DFT results

Li3N (P6/mmm) / DFT-r2SCAN / formation energy: -0.5 eV per atom; vs lab value: formation enthalpy -164.93 kJ/mol, or -0.42735 eV/atom (298 K, solution calorimetry)
Mg-Sc-Rh-Pt compound MgScRhPt (F-43m, #216) / DFT-r2SCAN / formation energy: -1.0 eV per atom
BaHfAs$_2$O$_8$ (P-3m1, #164) / DFT (LDA) (remark: doubtful: it includes the strain energy of another functional's geometry) / formation energy: -2.4 eV per atom
VMoSe$_4$ (vanadium molybdenum selenide) (Cm, #8) / HSE06+D3(BJ) / formation energy: -0.7 eV per atom
HfPtVS$_6$ (hafnium platinum vanadium sulfide) (P-31m, #162) / r²SCAN+D3(BJ) / formation energy: -1.1 eV per atom
CoInGe (cobalt indium germanide) (P4/nmm, #129) / DFT-r2SCAN / formation energy: 0.0 eV per atom
Sc$_2$Ti$_2$O$_7$ (scandium titanium oxide) (Fd-3m, #227) / DFT-HSE06 / formation energy: -3.4 eV per atom
Ni$_5$Mn$_2$Sb (nickel manganese antimonide) (I4/mmm, #139) / DFT-PBEsol / formation energy: -0.1 eV per atom
SbScO3 (R3m) / DFT-r2SCAN / formation energy: -2.6 eV per atom
Sc$_2$YSe (scandium yttrium selenide) (R3m, #160) / MS1 / formation energy: -0.8 eV per atom
Cd-Mg-In compound Cd$_4$MgIn$_3$ (R-3m, #166) / DFT-HSE06 / formation energy: 0.0 eV per atom
Zr-Pd-Ga compound Zr$_6$PdGa (Pm-3, #200) / DFT-r2SCAN / formation energy: -0.3 eV per atom
IrGe (iridium germanide) (P6$_3$/mmc, #194) / vdW-DF-cx (remark: doubtful: it includes the strain energy of another functional's geometry) / formation energy: -0.2 eV per atom; vs lab value: IrGe (Pnma): formation enthalpy -66.2 kJ/mol (by direct synthesis calorimetry)
Cu3LaAs2 (P-3m1) / DFT-r2SCAN / formation energy: -0.6 eV per atom
MgAl$_2$P$_2$ (magnesium aluminum phosphide) (P6$_3$/mmc, #194) / r²SCAN+D3(BJ) / formation energy: -0.6 eV per atom
Na2ScTiO4 (P2/m) / optPBE-vdW / formation energy: -2.9 eV per atom
CBrN (R3m, #160) / RPA@r²SCAN / formation energy: 0.4 eV per atom; vs lab value: CBrN (Pmmn): formation enthalpy 0.4854 eV/atom (298 K)
VMoGe$_3$As (Cm, #8) / DFT (LDA) (remark: doubtful: it includes the strain energy of another functional's geometry) / formation energy: -0.2 eV per atom
Rb2NaLaF6 (I4/m, #87) / DFT-HSE06 (remark: doubtful: it includes the strain energy of another functional's geometry) / formation energy: -3.4 eV per atom
Y-Ir compound Y$_3$Ir (Cmcm, #63) / DFT-PBEsol / formation energy: -0.5 eV per atom
RuCo$_2$IrRh$_2$Al$_6$ (Fmm2, #42) / DFT-r2SCAN / formation energy: -0.9 eV per atom
BaScAuTe$_3$ (barium scandium gold telluride) (Cmcm, #63) / r²SCAN+SOC (remark: doubtful: it includes the strain energy of another functional's geometry) / formation energy: -1.3 eV per atom
GaAlO$_3$ (gallium aluminum oxide) (Cmc2$_1$, #36) / rev-vdW-DF2 / formation energy: -2.5 eV per atom
ordered Sn$_{0.75}$Ge$_{0.25}$ (I-42d, #122) / SevenNet-0 (machine-learned potential) / formation energy: 0.1 eV per atom